Computed values

RbKP6 (I422); MACE-MPA-0 (machine-learned potential); lowest optical phonon at the zone centre (negative if imaginary) -97.51 cm⁻¹
C₁₈H₄F₄N₄S₄ (P1̄, no. 2), P = 1.5 GPa; rVV10 (remark: doubtful); mean electron mass 1.60 m_e
ordered Al₀.₇₅In₀.₂₅SF (P3m1, no. 156); r²SCAN+D3(BJ); mean electron mass 0.35 m_e
ordered CuIn₀.₅Al₀.₅S₀.₅Se₁.₅ (P1, no. 1); optB86b-vdW+U; hole mass (harmonic mean over directions) 0.364 m_e
Sr2AgSn (P21/m); PET-OMat-S (machine-learned potential); shear modulus (Hill average) 14.24 GPa; Young's modulus (Hill average) 36.28 GPa; Poisson's ratio (Hill average) 0.274; longitudinal speed of sound in a polycrystal 3.061 km/s; transverse speed of sound in a polycrystal 1.707 km/s; elastic Debye temperature 174.4 K
ordered Lu₂Si₀.₅Ge₀.₅S (Cmmm, no. 65); DFT-PBEsol; density of states within about 0.2 eV of the Fermi level 0.191 states/eV per atom
Magnéli phase Ti₉O₁₇, (010) in-plane biaxial strain of +2%; r²SCAN+D3(BJ)-ATM; volume 10.7 Å³/atom; vs experiment: unstrained Ti9O17 (P-1): volume = 10.53 Å³/atom (diffraction)
CrRh₅ (P4/mmm, no. 123), uniaxially strained by -1.2% along [100]; DFT-PBEsol; density of states within about 0.2 eV of the Fermi level 1.123 states/eV per atom; energy relative to the unstrained cell 2.911 meV/atom; uniaxial stress, positive in tension -5.916 GPa
TiNiCo₂ (P4/mmm, no. 123); SOGGA11; orbital moment of the most magnetic element 0.039 μB
Zr₄N₅ (I4/m, no. 87); SCAN (remark: doubtful: it includes the strain energy of another functional's geometry); energy of formation -1.85 eV/atom
CsNaGeF₆ (P312, no. 149); DFT-r2SCAN; mean electron mass 0.63 m_e
Co₃PtNi₂ (P3m1, no. 156); DFT-PBEsol; density of states within about 0.2 eV of the Fermi level 1.084 states/eV per atom; spin polarisation near the Fermi level -70.49 %; largest spin moment on one atom 1.758 μB
ScTiRh₂ (P4/mmm, no. 123); vdW-DF-cx; density of states within about 0.2 eV of the Fermi level 0.720 states/eV per atom; mean Fermi velocity 3.417 10⁵ m/s
KRuBi2O6 (R3), -3.6% biaxial strain in the (0001) plane, other dimensions held; DFT-r2SCAN; computed band gap 0.00 eV
chalcopyrite CdSnAs2 (I-42d), +1.5% biaxial strain in the (001) plane; DFT-PBEsol; energy relative to the unstrained cell 2.423 meV/atom; mean in-plane stress, positive in tension 0.956 GPa
Ga₃Se₂S (P3m1, no. 156), (0001) in-plane biaxial strain of +0.75%; MS2 (remark: doubtful: the cell may not be fully relaxed); computed band gap 1.23 eV
Ti₄PtAl₅ (P4/mmm, no. 123); EAM (force field) (remark: doubtful: it relaxed to a cell whose proportions differ from the given one's by over 8%); elastic constant C44 31.83 GPa; Poisson's ratio (Hill average) 0.354; longitudinal speed of sound in a polycrystal 4.894 km/s; transverse speed of sound in a polycrystal 2.328 km/s; elastic Debye temperature 304.0 K
ordered ReAl₀.₅Ga₀.₅Si (P4mm, no. 99); DFT-HSE06; computed band gap 0.97 eV
NbMoTe₄ (Amm2, no. 38), uniaxially strained by -0.8% along [100]; r²SCAN+rVV10; longest distance from Nb to its first shell of neighbours 2.800 Å; mean transverse strain 0.276 %
Ti₃VWN₅ (R3m, no. 160); HSEsol; volume 9.1 Å³/atom
CuHg₂GaSe₄ (Aem2, no. 39); PET-OMat-S (machine-learned potential); energy of formation -0.33 eV/atom
ZrW₂NbC₄ (C2/m, no. 12); DFT-PBEsol; volume 11.0 Å³/atom
BaLa2Ir (R-3m), +0.5% biaxial strain in the (0001) plane; DFT-PBEsol (remark: doubtful); mean Fermi velocity 2.956 10⁵ m/s
Hf₂OsAl₃ (P6₃/mmc, no. 194); DFT-HSE06; lowest optical phonon at the zone centre (negative if imaginary) 75.80 cm⁻¹
Y₂ScMo₉ (R3̄m, no. 166); DFT-r2SCAN; volume 19.0 Å³/atom
Ta₃TiW₂Pt₂ (I4mm, no. 107); PBEsol+DMFT; largest lasting moment of a d shell in the paramagnet 0.113 μB; largest instantaneous moment of a d shell 1.580 μB; mass enhancement of the quasiparticles 1.027
Ag₄Pb (R3̄m, no. 166); BEEF-vdW; density of states within about 0.2 eV of the Fermi level 0.296 states/eV per atom
NiAs-type ScTe (P63/mmc), -1.6% uniaxial strain along [11-20]; MACE-MPA-0 (machine-learned potential); volume 25.4 Å³/atom
Co₃CuAl₄ (P4/mmm, no. 123); PBEsol+DMFT; largest lasting moment of a d shell in the paramagnet 0.168 μB; largest instantaneous moment of a d shell 1.315 μB; mass enhancement of the quasiparticles 1.358
LaCsSe₂ (R3̄m, no. 166); DFT-PBEsol (remark: without LO-TO splitting); top optical phonon 160 cm-1
RbKTe₅ (Cm, no. 8); DFT-PBEsol; density 4.935 g/cm³; mean distance to the nearest neighbour 3.107 Å; lattice constant a 11.14 Å; lattice constant b 8.992 Å; lattice constant c 5.807 Å; β of the conventional cell 118.1 °
Co₅Ni₄ (I4/mmm, no. 139), +0.75% [001]/[110] shear strain; DFT-PBEsol; density of states within about 0.2 eV of the Fermi level 1.022 states/eV per atom; spin polarisation near the Fermi level -70.08 %; largest spin moment on one atom 1.637 μB; energy relative to the unstrained cell 0.315 meV/atom; shear stress 1.285 GPa